Simulation summary

[GFN1-xTB (tight binding)] ZrSe₃ (P2₁/m, No. 11), under uniaxial strain of +1.6% in the [001] direction (remark: doubtful: it relaxed to a cell whose proportions differ from the given one's by over 8%): calculated electronic band gap = 0.06 eV; vs experimental value: unstrained ZrSe3 (P21/m): band gap = 1.1 eV (single crystal, 295 K, optical absorption)
[HSE06+D3] SiBiSe3 (R-3): calculated smallest direct gap = 1.469 eV
[r²SCAN] Mg₂Pd₆B (Fm3̄m, No. 225): E_f = -0.60 eV per atom
[MACE-MPA-0 (machine-learned potential)] CoPd₄Ni₂Au (P4mm, No. 99) (remark: without LO-TO splitting): highest-frequency Γ mode without LO–TO splitting = 222 cm^-1